Computed values

orthorhombic PbKF$_{3}$ in Cmc2$_{1}$ was studied in PBE0, where its volume equals 20 Å³/atom.
When Ca2CO4 (Pnma) is measured, the volume is 9.22 Å³/atom (diffraction). orthorhombic Ca$_{2}$CO$_{4}$ in Pnma was studied in HSE06 hybrid DFT, where its volume equals 10 Å³/atom.
Within r2SCAN+U, CoAlF₅ (cobalt aluminum fluoride) in Immm is found to have a volume of 12 Å³/atom.
Within r2SCAN meta-GGA, tetragonal CsCo$_{2}$P$_{2}$O$_{8}$ in I-4 is found to have a volume of 19 Å³/atom.
Within r2SCAN meta-GGA, orthorhombic GaNi$_{2}$ in Pnma (NSP calculation) is found to have a volume of 11 Å³/atom.
Within r2SCAN meta-GGA, rhombohedral Gd$_{4}$C$_{2}$SeF$_{2}$ in R-3m is found to have a volume of 18 Å³/atom.
Within r2SCAN meta-GGA, KIF5(HF2) in Amm2 is found to have a volume of 15 Å³/atom.
Within r2SCAN meta-GGA, cubic AlBe$_{4}$Ti in F-43m is found to have a volume of 11 Å³/atom.
In experiments on HgCu2I4 (I-42m), the volume is 32.45 Å³/atom (diffraction). Within HSE06+D3, beta-HgCu$_{2}$I$_{4}$ is found to have a volume of 31 Å³/atom.
Within r2SCAN meta-GGA, cubic FeCu$_{6}$O$_{8}$ in Fm-3m is found to have a volume of 12 Å³/atom.
Within r2SCAN meta-GGA, U2AsN2 in P-3m1 is found to have a volume of 17 Å³/atom.
monoclinic PdSi$_{2}$S$_{5}$ in Cm was studied in optB86b-vdW, where its volume equals 22 Å³/atom.
hexagonal Ga$_{2}$Ru in P6$_{2}$22 was studied in GGA-PBE, where its volume equals 14 Å³/atom.
As measured, CoLuO3 (Pnma) has a volume of 10.01 Å³/atom (diffraction). Within GGA-PBEsol, CoLuO$_{3}$ perovskite is found to have a volume of 10 Å³/atom.
orthorhombic OsTa in Pnma was studied in GGA-PBE, where its volume equals 16 Å³/atom.
hexagonal Pt$_{2}$PdCs$_{6}$ in P-62m was studied in GGA-PBE, where its volume equals 43 Å³/atom.